SOGGA run on orthorhombic Cu2Pd3Ge [#65], -2% uniaxial strain along [010] finished: computed band gap = 0.00 eV
hybrid DFT (HSE06) run on monoclinic InAg2Hf [#10] finished: computed band gap = 0.00 eV
optB88-vdW run on ilmenite-type lithium niobate [#148], +2% biaxial strain in the (11-20) plane finished: computed band gap = 3.76 eV [observed: unstrained LiNbO3 (R3c): optical gap = 3.85 eV (optical absorption)]
hybrid DFT (HSE06) run on orthorhombic ZnCd3Te3S [#25] finished: computed band gap = 1.25 eV
hybrid DFT (HSE06) run on orthorhombic strontium pyrotantalate [#63], +3.38% shear strain between [100] and [001] finished: computed band gap = 4.39 eV [observed: unstrained Sr2Ta2O7 (Cmcm): band gap = 4.6 eV (powder)]
TASK run on rhombohedral SnPb2Cd2S5 [#160] finished: computed band gap = 1.25 eV
r2SCAN+SOC run on MoRh2Cu [I4/mmm] finished: computed band gap = 0.00 eV
hybrid DFT (HSE06) run on orthorhombic HgCdTe2 [#31] finished: computed band gap = 0.67 eV
PBEsol+DMFT run on CoPb2 [I4/mcm] finished: computed band gap = 0.00 eV
PBEsol+DMFT run on Cr4N [Cmmm], at 5 GPa finished: computed band gap = 0.00 eV
DFT (LDA) run on cubic AlTl2AgF6 [#225] finished: computed band gap = 2.94 eV
GW (G0W0 from r2SCAN) run on orthorhombic AlGa2In3P6 [#21] finished: computed band gap = 2.07 eV
vdW-DF run on trigonal NbTaHfC3 [#156], +2.4% biaxial strain in the (11-20) plane, other dimensions held finished: computed band gap = 0.00 eV
hybrid DFT (HSE06) run on ScZrCdZn [P4mm] finished: computed band gap = 0.00 eV
M06-2X run on trigonal AlB2N3 [#156], +1% uniaxial strain along [11-20] finished: computed band gap = 7.24 eV
r2SCANh run on tetragonal CeNI [#129] finished: computed band gap = 1.96 eV
HSE03 run on cubic SnCoMn2 [#216], +2.4% uniaxial strain along [111] finished: computed band gap = 0.00 eV
DFT (r2SCAN) run on tetragonal HgBa2Te2F2 [#115] finished: computed band gap = 1.46 eV
HSE12s run on AlBAs2 [P-4m2], -2% biaxial strain in the (100) plane finished: computed band gap = 0.91 eV
GW (G0W0 from r2SCAN) run on trigonal Ti2Si3C5 [#156], on the lattice of W2Si3C5 finished: computed band gap = 0.99 eV
GLLB-SC run on Sr5MgS6 [C2/m], +2.4% uniaxial strain along [010] finished: computed band gap = 4.96 eV
DFT (r2SCAN) run on tetragonal HZO [#88] finished: computed band gap = 4.84 eV
DFT (r2SCAN) run on orthorhombic MgCaH2N2 [#58] finished: computed band gap = 3.20 eV
DFT (PBEsol) run on chalcopyrite zinc germanium phosphide [#122], -1% biaxial strain in the (001) plane finished: computed band gap = 1.05 eV [observed: unstrained ZnGeP2 (chalcopyrite, I-42d): band gap = 2.2 eV (0 K, direct)]
vdW-DF2 run on rhombohedral GaPdSrBa [#160], at 2 GPa finished: computed band gap = 0.00 eV
evGW0@PBEsol run on tetragonal Mg2SeTe [#122] finished: computed band gap = 3.62 eV
GW (G0W0 from HSE06) run on cubic AlLiCs2Cl6 [#225], at 1 GPa finished: computed band gap = 7.10 eV
TPSS run on cubic Nb3V [#225], on the lattice of TiNb3 finished: computed band gap = 0.00 eV
BEEF-vdW run on trigonal Os2SrO6 [#162] (remark: doubtful: the gap is so narrow that the bands may be crossed or inverted) finished: computed band gap = 0.03 eV
hybrid DFT (HSE06) run on monoclinic Zn2AgCuRb2Se4 [#12], -0.8% uniaxial strain along [100] finished: computed band gap = 2.71 eV
HSE06+D3(BJ) run on monoclinic BiScSe2Cl2 [#8] finished: computed band gap = 2.71 eV
mTASK run on rhombohedral aluminum monotelluride [#166], -0.75% biaxial strain in the (0001) plane finished: computed band gap = 2.19 eV